Calculated properties

RbCaSbI₆ (P312) was studied in SG4, where its incompressibility equals 7 GPa.
Within SevenNet-l3i5 (machine-learned potential), TaMoGe₂Si₂ (Amm2) is found to have a shear modulus (VRH average) of 83.17 GPa, a Young's modulus (Voigt–Reuss–Hill average) of 215.0 GPa, a Poisson's ratio from the Hill-averaged bulk and shear moduli of 0.292, a longitudinal sound velocity v_l (polycrystalline) of 5.664 km s⁻¹, a transverse elastic wave velocity in the polycrystal of 3.067 km s⁻¹ and a θ_D from the mean sound velocity of 413.4 K.
Within PBEsol, Na₂LiTlI₄ (Cmmm) (+0.5% (010) biaxial strain) is found to have a minimum optical phonon frequency ω_min at the Γ point (imaginary modes negative) of 31.41 cm-1, a one-third of the trace of the high-frequency dielectric tensor of 4.407 and a n_avg (long-wavelength limit, mean over directions) of 2.099.
Within r²SCAN, NbIrCo (P6₃/mmc) is found to have a mean atomic volume of 14 Å³ per atom.
Within r2SCAN-L, SrYAuSe3 (Cmcm) is found to have a m_e* of 0.24 m0.
Within HSE06, AgCu₇ (Fm3̄m) (remark: doubtful: it includes the strain energy of another functional's geometry) is found to have an E_form of 0.1 eV/atom.
Within PBEsol+SOC, PdFeOTe (P4/nmm) (-0.5% uniaxial strain parallel to [110]) is found to have a DOS near E_F (about ±0.2 eV) of 0.794 states/eV per atom, a maximum spin magnetic moment on a single atom of 2.808 μ_B and a maximum absolute local orbital moment of 0.077 μ_B.
Within sX-LDA, ScTa₃Zr₂ (P6̄2m) is found to have a DOS near E_F (about ±0.2 eV) of 1.007 states/eV per atom.
Within HSE06, MgIn₂SnO₆ (R3) (+1% [11̄00] uniaxial strain, lateral dimensions fixed) is found to have a calculated smallest direct gap of 3.437 eV.
NbCr3 (Immm) (on the lattice of VCr3) was studied in PBEsol, where its DOS near E_F (about ±0.2 eV) equals 0.577 states/eV per atom and its mean Fermi velocity ⟨v_F⟩ equals 5.667 10⁵ m/s.
Cd₃Mg₂Te₅ (I4̄m2) was studied in TASK, where its calculated bandgap equals 2.7 eV. As measured, Cd0.6Mg0.4Te (alloy, F-43m) has a band gap of 2.35 eV (film, 5 K).
Cd₂BeSeTe₂ (Imm2) was studied in PET-OMAD-S (machine-learned potential) (remark: without LO-TO splitting), where its ω_max(Γ) equals 442 cm-1.
RbAlO₂ (rubidium aluminate) (I4̄2d) was studied in r²SCAN, where its unit cell dimension a equals 5.603 angstrom, its c equals 7.878 angstrom, its volumetric mass density equals 3.879 g/cc, its average nearest-neighbor distance ⟨d_NN⟩ equals 2.057 angstrom and its mean bond length at the Rb site for 4-fold coordination equals 2.959 angstrom.
Within PET-MAD-S 1.6 (machine-learned potential), HfTiCN (P6̄m2) is found to have a minimum optical phonon frequency ω_min at the Γ point (imaginary modes negative) of 82.27 cm-1.
Within N12, Mg₂NbPd₃ (P4/mmm) (+1% (100) biaxial strain) is found to have a mean atomic volume of 16 Å³ per atom.
Within PBEsol, Ag₂SnGeBr₆ (R3) (-4.5% uniaxial strain parallel to [0001]) is found to have a mean atomic volume of 29 Å³ per atom.